Benchmark for HfGe (Pnma)

Band gap: calculated: r2SCAN+rVV10 0.00 eV; SCAN 0.00 eV; OFR2 0.00 eV; DFT (r2SCAN) 0.00 eV; r2SCAN+D3(BJ) 0.00 eV; HISS 0.00 eV; BLYP 0.00 eV; WC 0.00 eV; vdW-DF3-opt1 0.00 eV; hybrid DFT (HSE06) 0.00 eV; v2-sregTM 0.00 eV; DFT-LDA 0.00 eV; SCAN+rVV10 0.00 eV; DFT (PBEsol) 0.00 eV | experiment: 0 eV (metallic, no gap)